Cd3(AsO4)2 (P21/c): calculated and measured properties

Volume
- calculated, r2SCAN: 14.12 Å³/atom
- calculated, r2SCAN+rVV10: 13.77 Å³/atom
- expt.: 13.91 Å³/atom (diffraction)